{"compound": "SrMgZn5", "space_group": "I-4m2", "method": "DFT-r2SCAN", "mean atomic volume [Å^3/atom]": 18.4}
{"compound": "monoclinic Mg2AgZn2Hg", "space_group": "C2/m", "method": "DFT-r2SCAN", "mean atomic volume [Å^3/atom]": 18.2}
{"compound": "CoNiCuSn2", "space_group": "P3m1", "method": "OFR2", "mean atomic volume [Å^3/atom]": 15.4}
{"compound": "tetragonal Sc3Pd2Ni", "space_group": "P4/mmm", "method": "r2SCAN+SOC", "mean atomic volume [Å^3/atom]": 17.1}
{"compound": "SnGe3Se4", "space_group": "Pm", "method": "r2SCAN+rVV10", "mean atomic volume [Å^3/atom]": 24.5}
{"compound": "TaW2CN2", "space_group": "C2", "system": "at 5 GPa", "method": "PET-OMat-S (machine-learned potential)", "mean atomic volume [Å^3/atom]": 10.5}
{"compound": "tetragonal SnS2", "space_group": "I-42d", "method": "SevenNet-0 (machine-learned potential)", "mean atomic volume [Å^3/atom]": 30.7}
{"compound": "monoclinic BaSrBiTaO6", "space_group": "Cm", "method": "SevenNet-0 (machine-learned potential)", "mean atomic volume [Å^3/atom]": 15.7}
{"compound": "BeMg3Te4", "space_group": "Cm", "method": "r2SCAN-L", "mean atomic volume [Å^3/atom]": 30.4}
{"compound": "tetragonal Hf2Ti2CN3", "space_group": "P4mm", "method": "BLYP", "mean atomic volume [Å^3/atom]": 11.4}
{"compound": "orthorhombic Cu2HgSnS2Te2", "space_group": "Fmm2", "method": "DFT-HSE06", "mean atomic volume [Å^3/atom]": 25.9}
{"compound": "tetragonal NaRbSe", "space_group": "P4/nmm", "method": "PET-OMat-S (machine-learned potential)", "mean atomic volume [Å^3/atom]": 35.9}
{"compound": "OII-HfO2", "observed": "HfO2 (P21/c): volume 11.53 Å³/atom (diffraction)", "method": "TM", "mean atomic volume [Å^3/atom]": 9.8}
{"compound": "orthorhombic MoTi3Si4", "space_group": "Pmm2", "method": "PET-OMat-S (machine-learned potential)", "mean atomic volume [Å^3/atom]": 14.9}
{"compound": "tetragonal Al3AsSb2", "space_group": "P-4m2", "method": "DFT-PBEsol", "mean atomic volume [Å^3/atom]": 27.0}
{"compound": "CsCl-type CuPd", "observed": "volume 13.34 Å³/atom (diffraction)", "method": "PET-OMAD-S (machine-learned potential)", "mean atomic volume [Å^3/atom]": 13.0}
{"compound": "triclinic Cd2Zn4SeS5", "space_group": "P1", "method": "SevenNet-l3i5+D3(BJ) (machine-learned potential)", "mean atomic volume [Å^3/atom]": 21.8}
{"compound": "WRu", "space_group": "Pmma", "method": "vdW-DF2", "mean atomic volume [Å^3/atom]": 16.0}
{"compound": "monoclinic Sn2S3Te", "space_group": "C2/m", "method": "rVV10", "mean atomic volume [Å^3/atom]": 26.2}
{"compound": "hexagonal SrCuGe", "space_group": "P6_3/mmc", "system": "(11-20) biaxial strain, ε = +1.6%", "method": "BEEF-vdW", "mean atomic volume [Å^3/atom]": 24.9}
{"compound": "rhombohedral Pt3Cu2", "space_group": "R-3m", "system": "pressure: 8 GPa", "method": "r2SCAN+rVV10", "mean atomic volume [Å^3/atom]": 13.4}
{"compound": "monoclinic HgGa2Se2Te2", "space_group": "C2", "method": "DFT-r2SCAN", "mean atomic volume [Å^3/atom]": 29.5}
{"compound": "rutile GeO2", "space_group": "P4_2/mnm", "system": "under uniaxial strain of +2.4% in the [110] direction", "observed": "unstrained GeO2 (P42/mnm): volume 9.23 Å³/atom (diffraction)", "method": "DFT-r2SCAN", "mean atomic volume [Å^3/atom]": 9.5}
{"compound": "hexagonal TaInS2", "space_group": "P-6m2", "system": "under uniaxial strain of -1.2% in the [0001] direction", "method": "DFT-HSE06", "mean atomic volume [Å^3/atom]": 20.6}